Simulation summary

TASK predicts that orthorhombic ZrMgO₃ [Amm2, no. 38] has a median energy of the optical transitions of 9.953 eV. GGA-PBEsol predicts that AuZn2 [Immm] has a density of 12.11 g/cm³, a mean distance to the nearest neighbour of 2.700 Å, a lattice constant a of 3.212 Å, a lattice constant b of 3.390 Å, a lattice constant c of 8.257 Å and a mean distance from the Zn site to its 12 nearest neighbours of 2.799 Å. GGA-PBEsol gives rhombohedral KHCl₂ [R-3m, no. 166] a formation energy of -1.32 eV per atom. r²SCAN gives monoclinic SnSi₄O₉ [C2, no. 5] (P = 6 GPa) an electron effective mass of 1.39 electron masses. HSE predicts that monoclinic Cd₄Hg₂S₂Te₃Se [Cm, no. 8] has a calculated band gap of 0.43 eV. GGA-PBEsol predicts that monoclinic Al₅IrNi₂Co₂ [P2/m, no. 10] has a magnetic moment of 0.06 μB per atom. DFT-LDA predicts that orthorhombic VTi₂Si₃ [Amm2, no. 38] (-0.5% biaxial strain parallel to (010)) has a density of states within about 0.2 eV of the Fermi level of 0.647 states/eV per atom, an energy relative to the unstrained cell of 0.492 meV/atom and a mean in-plane stress, positive in tension of -1.125 GPa. DD-RSH-CAM gives C5N4 [R3c] (+6.75% shear strain between [1-100] and [11-20]) a calculated smallest direct gap of 10.22 eV. r²SCAN predicts that hexagonal Pb₃ZnLa₅ [P6₃/mcm, no. 193] (+0.8% biaxial strain parallel to (0001)) has a strain normal to the (0001) plane of -0.749 %. Experiment gives unstrained CaO (Fm-3m) a volume of 13.95 Å³/atom (298 K, diffraction). HSE predicts that rock-salt CaO [Fm-3m] (+2.4% uniaxial strain along [110]) has a volume of 14.0 Å³ per atom. r²SCAN gives Zr3VGa2C2 [P-3m1] a volume of 15.7 Å³ per atom. GGA-PBEsol predicts that rhombohedral Zr₂TiNb₂N₅ [R3m, no. 160] has a formation energy of -1.65 eV per atom. GGA-PBEsol predicts that monoclinic Zn₂PbMgSe₂S₂ [Cm, no. 8] has a hole mass (harmonic mean over directions) of 0.640 m_e, a shear modulus (Hill average) of 13.76 GPa, a Young's modulus (Hill average) of 37.94 GPa, a Poisson's ratio (Hill average) of 0.379 and a longitudinal speed of sound in a polycrystal of 3.628 km/s. BEEF-vdW gives cubic SnCoMnHf [F-43m, no. 216] a volume of 15.3 Å³ per atom. Experiment gives unstrained Ga2Se2Te (I41md) a volume of 28.26 Å³/atom (diffraction). r²SCAN predicts that tetragonal Ga₂Se₂Te [I4₁md, no. 109] (-1.5% biaxial strain parallel to (001)) has a volume of 28.5 Å³ per atom. GGA-PBEsol predicts that tetragonal RhCoHf₂ [P4/mmm, no. 123] has a bulk modulus of 187 GPa.